First-principles data

- R-phase BiFeO₃, cobalt-on-iron substitution, 1 in 6: PBEsol substitution energy 1.18 eV
- WS2 (P63/mmc), sheet, 2 layers: LDA ionization energy 5.50 eV; vs expt.: WS2 (R3m): ionisation energy = 5.74 eV (film, 1 layer)
- GeHf₂N₄ (Pm, no. 6): PBEsol mean distance from Hf to its 4 nearest neighbours 2.036 Å
- HfZrS₃Te (Cm, no. 8), atomically thin sheet, 2 layers: rVV10 (remark: doubtful) work function 5.14 eV